Al₂AsSb (Pmm2)
functional: PET-OMAD-S (machine-learned potential)
volume: 25.8 Å³/atom

MgPt₃ (Fmmm)
functional: r²SCAN
volume: 15.4 Å³/atom
measured: MgPt3 (P4/mmm): volume = 14.00 Å³/atom (diffraction)

ScSbS₂F₂ (Pmn2₁)
functional: HSE06+D3(BJ)
volume: 19.7 Å³/atom

Mo₂Ru₃Ni (P6̄m2)
functional: HSEsol
volume: 13.5 Å³/atom

LiInAs (P3̄m1)
functional: r²SCAN
volume: 22.8 Å³/atom

InAl₅N₄P₂ (R3)
functional: r²SCAN
volume: 15.0 Å³/atom

RhCu2Zn4 (I4/mmm)
functional: PET-OMat-S (machine-learned potential)
volume: 14.8 Å³/atom

2H-tungsten disulphide (P6₃/mmc), pressure: 1.5 GPa
functional: rev-vdW-DF2
volume: 17.5 Å³/atom
measured: WS2 (P63/mmc) at ambient pressure: volume = 17.68 Å³/atom (diffraction)

HgTlInSnBr₄ (Cm)
functional: HSE
volume: 35.3 Å³/atom

BaSrZn₄ (Immm)
functional: GGA-PBEsol
volume: 25.4 Å³/atom

Ga₅Al₃P₈ (P3m1)
functional: GFN1-xTB (tight binding)
volume: 22.1 Å³/atom

InAl₃P₃Sb (Pmm2), biaxial ε∥ = +1.5%, (001) plane
functional: PET-OMAD-S (machine-learned potential)
volume: 23.9 Å³/atom

Gd3NiAg2 (P4/mmm)
functional: HSE
volume: 23.2 Å³/atom

EuMg₆In₂ (P4/mmm)
functional: HSE
volume: 25.8 Å³/atom

CuCd₂Zn₃O₆ (R3)
functional: GGA-PBEsol
volume: 13.0 Å³/atom

Zr₃Se₄Te₂ (P3m1)
functional: HSE06+D3(BJ)
volume: 25.1 Å³/atom

MgBeGe₂P₄ (I4̄), biaxial ε∥ = -3.6%, (001) plane
functional: GGA-PBEsol
volume: 18.8 Å³/atom

HfPd2P2 (P-3m1)
functional: PET-OMat-S (machine-learned potential)
volume: 16.5 Å³/atom

Cs₂MoOF₅ (I4mm)
functional: r²SCAN
volume: 21.1 Å³/atom

Mg₅S₄Te (I4̄m2), biaxial ε∥ = +1.5%, (001) plane
functional: GGA-PBEsol
volume: 24.5 Å³/atom

sulphur (C222₁)
functional: rev-vdW-DF2
volume: 24.0 Å³/atom
measured: S (Fddd): volume = 25.76 Å³/atom (298 K, diffraction)

TaVWRu (P4mm), ε_[110] = -4.5%, uniaxial
functional: rev-vdW-DF2
volume: 14.9 Å³/atom

Mn5W (C2/m)
functional: GGA-PBEsol
volume: 11.5 Å³/atom

MgCd₃SeTe₃ (Amm2)
functional: optPBE-vdW
volume: 34.5 Å³/atom

Cu2CrS4 (I-42m)
functional: rVV10
volume: 19.9 Å³/atom

Sc₆Bi₃SbTe₂ (C2)
functional: HSE
volume: 26.0 Å³/atom

GaAlNP (Pmc2₁), pressure: 9 GPa
functional: r²SCAN
volume: 14.2 Å³/atom

Ba₂AuAs (R3̄m)
functional: r²SCAN
volume: 37.9 Å³/atom

AlBAs₂ (R3m), pressure: 5 GPa
functional: GGA-PBEsol
volume: 17.1 Å³/atom

Pd₂In₃ (P3̄m1)
functional: HISS
volume: 19.8 Å³/atom

IrPt3 (P4/mmm)
functional: GGA-PBEsol
volume: 14.8 Å³/atom

AgAlGeSe2S2 (C2)
functional: TM
volume: 22.9 Å³/atom